Calculated properties

We ran GW (G₀W₀@PBE) on hawleyite (CdS) (under biaxial strain of +1.5% in the (110) plane) and found that its calculated band-gap energy is 1.80 eV. Measurements on unstrained CdS (zincblende, F-43m) find a band gap of 2.4 eV (300 K, direct). When Si3Ge [P-4m2] is calculated with DFT (PBEsol), the calculated direct gap E_g,dir is 0.521 eV. We ran PET-OMat-S (machine-learned potential) on Ta2Nb2V2C5N [Pm] (under biaxial strain of +1% in the (001) plane) and found that its average volume per atom is 11.4 Å³ per atom. We ran DFT (PBEsol) on TiMoN2 [P-6] (under biaxial strain of -0.8% in the (0001) plane) and found that its electronic DOS in a window of about ±0.4 eV centered on the Fermi energy is 0.291 states/eV per atom, its energy relative to the unstrained structure is 2.659 meV atom⁻¹ and its mean biaxial stress (tension positive) is -5.018 GPa. When CSi3 [P-4m2] (+1.5% [100]/[001] shear strain) is calculated with PET-MAD-S 1.6 (machine-learned potential), the energy relative to the unstrained structure is 1.218 meV atom⁻¹ and the shear stress τ is 1.736 GPa. We ran r2SCAN meta-GGA on a sheet of ordered In0.5Ga0.5O and found that its calculated direct gap E_g,dir is 1.824 eV. We ran MACE-MPA-0 (machine-learned potential) on ordered In0.6Ga0.4Sb0.8As0.2 [R3m] and found that its bulk modulus B_0 is 44 GPa. When HfSi2O6 [C222] (+1.8% [100]/[010] shear strain) is calculated with DFT-LDA (remark: doubtful), the orientationally averaged effective hole mass (harmonic average) is 1.892 m_e. When MgCl2 [Pnnm] is calculated with DFT (PBEsol), the bulk modulus B_0 is 37 GPa. We ran DFT-LDA on TiRuO4 [P-421m] (+1% biaxial strain in the (100) plane) and found that its average volume per atom is 10.2 Å³ per atom. We ran PBE+U on CsMgVF6 [Imma] and found that its largest atomic spin magnetic moment is 1.900 Bohr magnetons. When LiNbO3-type ZnGeO3 [R3c] (+2% biaxial strain in the (10-10) plane, other dimensions held) is calculated with HSE06@PBE, the calculated band-gap energy is 2.57 eV. When a sheet of ordered AlSe0.5S0.5 is calculated with PBEsol+D3(BJ)-ATM+SOC (remark: doubtful), the electron affinity χ is 4.12 eV. We ran DFT-LDA on MgNiZn [Imma] (at 9 gigapascals) and found that its electronic DOS in a window of about ±0.2 eV centered on the Fermi energy is 0.405 states/eV per atom. When CGeSi14 [P-42m] is calculated with GFN1-xTB (tight binding) (remark: without LO-TO splitting), the maximum zone-center phonon frequency (no LO-TO splitting) is 485 cm^-1. We ran HSE06@PBE on AlNbO4 [P2/c] and found that its calculated band-gap energy is 5.20 eV. We ran rev-vdW-DF2 on PbSnCS [R3m] (in the PbSnCSe lattice) and found that its average nearest-neighbor distance is 2.415 Å and its mean S-site bond distance (CN = 3) is 2.677 Å. We ran DFT (PBEsol) on ordered GaSb0.75P0.25 [P-43m] (in the In4Sb3P lattice) and found that its calculated band-gap energy is 0.00 eV. When ordered W0.75Mo0.25Ge0.25Si1.75 [Cm] is calculated with DFT-LDA, the electronic DOS in a window of about ±0.4 eV centered on the Fermi energy is 0.146 states/eV per atom. When CoNi2Si [Fm-3m] is calculated with AM05, the electronic DOS in a window of about ±0.2 eV centered on the Fermi energy is 1.267 states/eV per atom, the average Fermi velocity is 2.136 10⁵ m/s, the spin polarization near E_F is -53.75 % and the largest atomic spin magnetic moment is 1.050 Bohr magnetons. We ran DFT-LDA on argutite (GeO2) (at 12 gigapascals) (remark: without LO-TO splitting) and found that its maximum zone-center phonon frequency (no LO-TO splitting) is 900 cm^-1. In experiments on GeO2 (rutile-type, P42/mnm) at ambient pressure, the highest zone-centre phonon is 873 cm⁻¹ (300 K, micro-Raman spectroscopy). When Ir3Al4 [C2/m] is calculated with DFT (PBE), the average volume per atom is 17.4 Å³ per atom. When a sheet of ordered Hf0.5Zr0.5Se2 (under an in-plane biaxial strain of +2%) is calculated with DFT (PBE), the ionization energy is 5.77 eV. When TaNi3Cu3Ga [Pmmm] (at 12 gigapascals) is calculated with revTPSS, the electronic DOS in a window of about ±0.2 eV centered on the Fermi energy is 0.894 states/eV per atom. When AuIn2Sb2 [P-3m1] is calculated with DFT (PBE), the average volume per atom is 25.8 Å³ per atom. When WC-type VN [P-6m2] is calculated with DFT (PBE), the average Fermi velocity is 2.423 10⁵ m/s. When TlGaTeSe [Ama2] is calculated with DFT (PBEsol), the calculated density is 7.256 g/cm3, the average nearest-neighbor distance is 2.706 Å, the lattice constant a is 6.569 Å, the lattice parameter b is 11.63 Å and the lattice parameter c is 11.51 Å. When VFeC [P3m1] is calculated with SevenNet-0 (machine-learned potential), the elastic tensor component C44 is 59.04 GPa. We ran DFT (PBEsol) on L12 TiCo3 and found that its calculated density is 8.330 g/cm3, its average nearest-neighbor distance is 2.511 Å, its lattice constant a is 3.551 Å and its mean Ti-site bond distance (CN = 12) is 2.511 Å. In experiments on TiCo3 (Pm-3m), a = 3.613 Å (cubic). When w-BN [P63mc] (-0.75% biaxial strain in the (0001) plane) is calculated with DFT (PBEsol), the calculated direct gap E_g,dir is 8.278 eV. Measurements on BN (hexagonal (h-BN), P63/mmc) find a smallest direct gap of 6.45 eV (film, doped, 300 K, photocurrent excitation spectroscopy). When Sc2TiBiO6 [R3] (under biaxial strain of +1.6% in the (11-20) plane) is calculated with DFT (PBEsol), the average volume per atom is 12.5 Å³ per atom. When MgZn5O6 [P3m1] (-1% biaxial strain in the (0001) plane) is calculated with DFT (PBEsol), the lattice constant a is 3.214 Å, the lattice parameter c is 15.75 Å, the calculated density is 5.270 g/cm3, the average nearest-neighbor distance is 1.966 Å, the min. Mg–1NN distance is 1.952 Å and the distance from magnesium to the furthest atom in its first coordination sphere is 1.977 Å.